First-principles data

Experimentally, SnS2 (P-3m1) has an ionisation energy of 6.44 eV (single crystal, 300 K, slight surface contamination, possible band bending, XPS). Within r2SCAN+rVV10, the (0001) facet of tin(IV) sulfide in P6_3/mmc, no. 194 is found to have an ionization energy of 7.10 eV.
Within r2SCAN+rVV10, the (11-20) facet of barium disilicide in P6/mmm, no. 191 is found to have an electron work function of 2.95 eV.
The (710) facet of Sn2TeO7 in C222_1, no. 20 was studied in DFT (r2SCAN), where its VBM depth below vacuum (semi-local functional) equals 8.78 eV and its semilocal electron affinity χ = E_vac − EC equals 7.50 eV.
Within DFT (r2SCAN), the (10-10) facet of AuPt5Hf2 in P-62m, no. 189 is found to have an electron work function of 4.92 eV.
Within DFT (r2SCAN), KBBr4 in P4/nbm, no. 125 is found to have a calculated VBM–CBM gap of 3.95 eV.
Within VASP (PBEsol with hybrid band edges), GaSb doped to 10^20.02 cm⁻³ with zinc, grown at 700 °C in 10^−1 bar of hydrogen with the anion chemical potential a fraction 0.65 of the way from the anion-poor to the anion-rich limit, and subsequently annealed at 400 °C (remark: in holes, at the solubility limit) is found to have a log10 of the doping limit in cm⁻³ of 20.38.
The (210) surface of Ba2ScSbO6 in Fm-3m was studied in DFT (r2SCAN), where its γ_surf equals 1.40 J m-2.
AlSi3C4 in P-43m was studied in DFT (r2SCAN), where its enthalpy of formation equals -0.07 eV per atom.
Within DFT (r2SCAN), δ-aluminium oxyhydroxide in Pmn2_1, no. 31 is found to have a net magnetic moment μ of 0.00 Bohr magnetons per atom.
Within Quantum ESPRESSO (PBE, equivalent core), the H–Si–CH2–Si–Cl surface dimer is found to have a right-atom Si 2p core level shift of 1.11 eV.
Within DFT (r2SCAN), RuErSi in Pnma, no. 62 is found to have a mean atomic volume of 17.4 Å3/atom.
Ga2HgSe2S2 in C2, no. 5 was studied in HSE06+D3, where its calculated VBM–CBM gap equals 2.26 eV.
Within DFT (r2SCAN), YNbN2 in R-3m is found to have an enthalpy of formation of -1.56 eV per atom.
Within DFT (r2SCAN), PbTl2Pd9 in P4/mmm, no. 123 is found to have a density of 13.06 g/cm3, an E_compound − E_competing phases of 26 meV/atom, a cohesive energy of 3.90 eV per atom and a Fermi-level density of states of 0.74 per eV per atom.
Within our DFT code (PBEsol), HfO2: polar orthorhombic HfO2 with 1 N, 1 Zr and 1 H added, and 1 Hf and 1 O removed, structure c59b61 is found to have an E_rel (start = 0) of 0.35 eV.
Mo2InCsO8 in P-3m1, no. 164 was studied in DFT (r2SCAN), where its mean atomic volume equals 20.2 Å3/atom.
Experimentally, Ca3(BO3)2 (R-3c) has a volume of 11.59 Å³/atom (diffraction). Ca3(BO3)2 in R-3c was studied in DFT (r2SCAN), where its mean atomic volume equals 11.5 Å3/atom.
Within r2SCAN+rVV10, the (101) facet of osmium diantimonide in Pnnm, no. 58 is found to have an electron work function of 4.84 eV.
When GeTe (Fm-3m) is measured, the volume is 27.27 Å³/atom (diffraction). alpha-GeTe in R3m was studied in r2SCAN+rVV10, where its mean atomic volume equals 27.2 Å3/atom.
Within r2SCAN+rVV10, ZnRh2NaSb in I4/mmm, no. 139 is found to have a net magnetic moment μ of 0.00 Bohr magnetons per atom.
The (151) surface of Pd8P in Cmmm was studied in DFT (r2SCAN), where its electron work function equals 5.09 eV.
Within hybrid DFT (HSE06), Al3CoO6 in R3, no. 146 is found to have a calculated VBM–CBM gap of 4.77 eV.
Within DD-RSH-CAM with spin-orbit coupling, TlCsF2 in P2_1/m, no. 11 is found to have a calculated VBM–CBM gap of 6.09 eV.
The (211) facet of antiperovskite SnCa3O was studied in DFT-PBE, where its γ_surf equals 0.87 J m-2.